Simulation summary

At the r2SCAN level, a sheet of HfSeTe (space group Cm) (1 layer) shows an electron affinity (EA) of 4.81 eV.
According to HSE06, the V_Fe⁰ defect (site 1 of 3) in hexagonal Fe₇B₃ (space group P6₃mc, no. 186) (Fe-rich limit, 40-atom supercell) (remark: doubtful: it includes the strain energy of another functional's geometry) has an energy of formation of 2.75 eV.
According to vdW-DF, the (11-20) surface of LaAuAs (space group P63/mmc) (4.4 Å film) (remark: doubtful: it includes the strain energy of another functional's geometry) has a surface energy γ of 0.73 J m-2.
According to PBEsol, Te substituting for Br in CsGeBiBr6 (space group P312) (1 in 18) has a net magnetic moment of the simulation cell (spin only) of 1 μ_B and a highest spin moment of any atom of 0.403 μ_B.
At the r2SCAN level, the V_Ag⁰ defect in cubic MgY₂Ag (space group Fm-3m, no. 225) (32 atoms per supercell, pure elements as reference) shows an energy of formation of 1.97 eV.
According to HISS, the (11-20) surface of Pt2AuCu (space group R-3m) (12.4 Å film) (remark: doubtful: it includes the strain energy of another functional's geometry) has a surface energy γ of 1.76 J m-2.
At the r2SCAN level, the (110) surface of LaZnAl (space group C2/m) (7.9 Å film) shows an electron work function of 3.16 eV.
According to HSE06, TiAl2 (space group P63/mmc) has a density of states within about 0.4 eV of the Fermi energy of 0.287 states/eV per atom.
According to PET-OMat-S (machine-learned potential), a (11-20) slab of trigonal Au₅In₂Sb₂ (space group P-3m1, no. 164) (film thickness 8.2 Å) (remark: doubtful: the cells may differ in a second way, such as a distortion that only some of them made, so their differences needn't come from the stated change) has a surface energy γ of 0.40 J m-2.
According to HSE06, the V_N⁰ defect (site 3 of 3) in trigonal B₆N₃P₂As (space group P3m1, no. 156) (simulation box of 48 atoms) has a density of states within about 0.4 eV of the Fermi energy of 0.067 states/eV per atom.
According to BEEF-vdW, tetragonal Fe₃Co₃Pd (space group I4mm, no. 107) has a density of states within about 0.4 eV of the Fermi energy of 0.813 states/eV per atom, a degree of spin polarisation around EF of -58.91 % and a highest spin moment of any atom of 2.817 μ_B.
According to r2SCAN, monoclinic CuIn₂Sn₂ (space group C2/c, no. 15) has a density of states within about 0.2 eV of the Fermi energy of 0.371 states/eV per atom.
At the r2SCAN+SOC level, a neutral C vacancy (site 3 of 3) in Sn3Si4C3 (space group P1) (30-atom cell, from the pure elements) shows an energy of formation of -2.07 eV.
At the PBEsol level, a (110) slab of cubic V₃Mn (space group Fm-3m, no. 225) (film thickness 6.1 Å) shows an electron work function of 4.84 eV.
At the r2SCAN level, a (110) slab of tetragonal Ta₂W₂VC₅ (space group I4/mmm, no. 139) (film thickness 6.5 Å) shows an electron work function of 3.89 eV.
According to HSE06, tetragonal Ag₃PSe₄ (space group I-42m, no. 121) has a theoretical bandgap energy of 1.31 eV.
At the r2SCAN+SOC level, the Mg_Al defect in orthorhombic ordered Sc₀.₅In₀.₂₅Al₀.₂₅N (space group Cmmm, no. 65) (on 1 of 6 sublattice sites) shows a theoretical width of the largest electronic gap close to EF of 1.354 eV and a theoretical energy of the lowest unoccupied state relative to the highest occupied state of 0.000 eV.
According to PBEsol, cubic HfCoNiIn (space group F-43m, no. 216) has a density of states within about 0.2 eV of the Fermi energy of 0.826 states/eV per atom, a Fermi velocity averaged over the Fermi surface of 3.230 10⁵ m/s, a degree of spin polarisation around EF of -10.12 %, a Voigt–Reuss–Hill shear modulus of 63.17 GPa, an E_Hill of 168.3 GPa and a C11 of 217.9 GPa.
According to HSE06, the Alᵢ⁰ defect in rhombohedral La₂ScAlO₆ (space group R3, no. 146) (30 atoms per supercell, pure elements as reference) (remark: doubtful: it includes the strain energy of another functional's geometry) has an energy of formation of 2.49 eV.
At the WC level, the Na_Ba defect (12-fold site) in trigonal Ba₃SrNb₂O₉ (space group P-3m1, no. 164) (on 1 of 9 sublattice sites) shows a theoretical width of the largest electronic gap close to EF of 2.754 eV and a theoretical energy of the lowest unoccupied state relative to the highest occupied state of 0.000 eV.
At the MACE-MPA-0 (machine-learned potential) level, monoclinic Fe₂Ni₅ (space group C2/m, no. 12) shows a lowest zone-center optical phonon frequency (negative if imaginary) of 116.2 cm-1.
According to B1WC, trigonal Pt₂AgS₃ (space group P-3m1, no. 164) has a theoretical bandgap energy of 1.00 eV.
According to r2SCAN, Al substituting for Ge in GeCr2VSe6 (space group R3) (1 in 4) has a ΔE_sub of -2.06 eV.
At the r2SCAN level, rock-salt KBr shows an atomic volume of 36.1 Å³ per atom. In the lab, it shows a volume of 35.94 Å³/atom (diffraction).
According to r2SCAN, the Si_C⁰ defect (site 2 of 3) in trigonal Si₅C₃ (space group P3m1, no. 156) (Si-rich limit, 32-atom supercell) has an energy of formation of 2.33 eV.
According to HSE06, a sheet of CdSn2O2Br2 (space group C2/m) (3 layers) has an electron affinity (EA) of 3.39 eV.
At the r2SCAN level, a (010) slab of orthorhombic CsVO₃ (space group Pbcm, no. 57) (film thickness 18.2 Å) shows an E_vac − E_VBM of 6.19 eV.
According to HSE06+D3(BJ), ZrNb2Te6 (space group C2/m) has a density of states within about 0.2 eV of the Fermi energy of 0.393 states/eV per atom.
According to PBEsol, the (11-20) surface of HfZr2NbN4 (space group R3m) (6.4 Å film) has a surface energy γ of 2.81 J m-2.
At the PBEsol level, the Na_La defect in m-LaNbO₄ (on 1 of 4 sublattice sites) shows a cell length a of 7.267 Å, a b lattice parameter of 11.32 Å, a c-axis length of 5.122 Å, an average of the 8 shortest interatomic distances from the doping site of 2.544 Å and a relative change in mean atomic volume of -0.555 %.
At the MACE-MPA-0 (machine-learned potential) level, the V_Cd⁰ defect (next to 1 O) in trigonal Cd₂OS (space group P3m1, no. 156) (36 atoms per supercell, pure elements as reference) shows an energy of formation of 2.80 eV.
At the MS-B86bl level, a (001) slab of orthorhombic Ag₂ZnF₅ (space group Cmcm, no. 63) (film thickness 10.6 Å) shows an electron work function of 6.66 eV.